Simulation summary

When rutile hafnium oxide is calculated with PBE, the calculated smallest direct gap is 3.902 eV. Experiment gives HfO2 (monoclinic, P21/c) a smallest direct gap of 5.61 eV (powder, 300 K, diffuse reflectance).
We ran HSE06@PBE on PbZrO$_{3}$ (lead zirconate) (space group Amm2, no. 38) and found that its calculated smallest direct gap is 3.971 eV.
When Ag$_{4}$Br$_{3}$Cl (space group Pm$\bar{3}$m, no. 221) is calculated with HSEsol, the calculated smallest direct gap is 3.709 eV.
When α-copper indium diselenide is calculated with HSE06, the calculated smallest direct gap is 0.765 eV. In experiments on it, the band gap is 1.02 eV (chalcopyrite).
When PbBr2 (space group Pnma) (+2% uniaxial strain along [100]) is calculated with rev-vdW-DF2, the calculated smallest direct gap is 2.485 eV.
We ran HSE06@PBE on Al$_{2}$InGa$_{3}$As$_{6}$ (space group P31m, no. 157) (+0.8% equibiaxial strain in (0001)) and found that its calculated smallest direct gap is 1.059 eV.
We ran GFN1-xTB (tight binding) on AlB5N3As3 (space group Cm) and found that its calculated smallest direct gap is 0.210 eV.
When Al$_{3}$GaO$_{6}$ (space group Cm, no. 8) (+4.5% equibiaxial strain in (010)) is calculated with HSE06@PBE, the calculated smallest direct gap is 5.061 eV. In the lab, Al3GaO6 (alloy, R-3c) shows a band gap of 7.88 eV (film, XPS energy-loss onset).
We ran r2SCAN on Sc2InAlO6 (space group R3) and found that its calculated smallest direct gap is 4.587 eV.
We ran GW (G₀W₀@PBE) on tetragonal perovskite lead titanate (+1.2% equibiaxial strain in (100)) and found that its calculated smallest direct gap is 3.881 eV.
We ran HSE06 on In$_{2}$ScAlO$_{6}$ (space group P$\bar{6}$m2, no. 187) and found that its calculated smallest direct gap is 4.146 eV.
When Si3As4 (space group P-43m) (on the lattice of Ge3As4) is calculated with HSE06, the calculated smallest direct gap is 1.047 eV.
We ran r2SCAN on HfZrGe2O8 (space group Amm2) and found that its calculated smallest direct gap is 1.597 eV.
When HfZrO$_{4}$ (HZO) (space group P$\bar{4}$m2, no. 115) (+1.5% shear, axes [001] and [110]) is calculated with PBEsol, the calculated smallest direct gap is 4.324 eV.
We ran WC on cubic BaSnO3 (space group Pm-3m) and found that its calculated smallest direct gap is 1.213 eV. Experiment gives BaSnO3 (Pm-3m) a smallest direct gap of 3.57 eV (cubic perovskite, single crystal, 300 K, STEM-EELS).
When InAlAsSb (space group Pmm2, no. 25) (+1% equibiaxial strain in (001)) is calculated with PBE (remark: doubtful: the gap is so narrow that the bands may be crossed or inverted), the calculated smallest direct gap is 0.101 eV.